Formula & Space group & Case & Method & Remark & Result & observed \\
\hline
Ge$_{2}$O$_{6}$Ti & No. 162 & using the ZrGe$_{2}$O$_{6}$ cell parameters & HSE06+BSE & - & lowest direct exciton binding energy 0.718 eV; energy of the lowest optically active exciton 3.082 eV; n(589 nm) with excitonic effects 2.437 & - \\
magnesium pyrovanadate & No. 12 & - & G0W0+BSE & doubtful: the cells may differ in a second way, such as a distortion that only some of them made, so their differences needn't come from the stated change & lowest direct exciton binding energy 1.576 eV; energy of the lowest optically active exciton 3.406 eV & - \\
cristobalite-type NOP & No. 24 & - & HSE06+BSE & - & lowest direct exciton binding energy 1.169 eV; energy of the lowest optically active exciton 6.029 eV; n(589 nm) with excitonic effects 1.819 & - \\
KAuS & Cmcm & - & G0W0+BSE & - & lowest direct exciton binding energy 0.567 eV; n(589 nm) with excitonic effects 2.434 & - \\
sodium lead iridium hydride (NaPbIrH$_{6}$) & No. 156 & - & HSE06+BSE & - & lowest direct exciton binding energy 0.411 eV; energy of the lowest optically active exciton 2.856 eV; n(589 nm) with excitonic effects 2.737 & - \\
B3 beryllium sulfide & - & +1% uniaxial strain parallel to [001] & HSE06+BSE & - & lowest direct exciton binding energy 0.341 eV; energy of the lowest optically active exciton 6.327 eV; n(589 nm) with excitonic effects 2.500 & - \\
cesium actinium fluoride (CsAcF$_{4}$) & No. 123 & +2% uniaxial strain parallel to [001] & HSE06+BSE & - & lowest direct exciton binding energy 1.150 eV; n(589 nm) with excitonic effects 1.600 & - \\
magnesium tungstate & No. 88 & - & HSE06+BSE & - & lowest direct exciton binding energy 0.814 eV; n(589 nm) with excitonic effects 2.217 & MgWO4 (P2/c): refractive index 1.988 (at 633 nm, least principal value, prism coupler) \\
calcium oxide & - & ε = +1.6% along [110], all other strain components zero & HSE06+BSE & - & lowest direct exciton binding energy 0.481 eV; energy of the lowest optically active exciton 5.156 eV; n(589 nm) with excitonic effects 2.018 & unstrained CaO (lime, cubic, Fm-3m): refractive index 1.837 (at 589 nm) \\
potassium calcium magnesium fluoride (K$_{2}$CaMgF$_{6}$) & No. 225 & using the Rb$_{2}$CaMgF$_{6}$ cell parameters & HSE06+BSE & - & lowest direct exciton binding energy 1.611 eV; n(589 nm) with excitonic effects 1.476 & - \\
iodyl fluoride & No. 9 & biaxially strained by +2% in the (010) plane & G0W0+BSE & - & lowest direct exciton binding energy 0.847 eV; energy of the lowest optically active exciton 3.368 eV; n(589 nm) with excitonic effects 2.214 & - \\
magnesium zinc oxide (Mg$_{5}$ZnO$_{6}$) & No. 187 & - & HSE06+BSE & - & lowest direct exciton binding energy 0.812 eV; energy of the lowest optically active exciton 3.773 eV; lowest photon energy hν with α ≥ 10 μm⁻¹ 3.650 eV; reflectivity at 589 nm 8.212 %; index of refraction at 589 nm 1.803 & - \\
hafnium titanium oxide (Hf$_{3}$TiO$_{8}$) & No. 71 & - & HSE06+BSE & - & lowest direct exciton binding energy 0.721 eV; n(589 nm) with excitonic effects 2.229 & - \\
BrH$_{6}$IS$_{2}$ & No. 160 & - & HSE06+BSE & - & lowest direct exciton binding energy 0.765 eV; energy of the lowest optically active exciton 4.626 eV; n(589 nm) with excitonic effects 2.243 & - \\
strontium orthostannate & No. 11 & 4 GPa & G0W0+BSE & - & lowest direct exciton binding energy 0.781 eV; energy of the lowest optically active exciton 3.925 eV; n(589 nm) with excitonic effects 1.886 & - \\
SrZn2F6 & P-31m & +2% uniaxial strain along [1-100], other dimensions held & HSE06+BSE & - & lowest direct exciton binding energy 1.762 eV; energy of the lowest optically active exciton 5.873 eV; n(589 nm) with excitonic effects 1.521 & - \\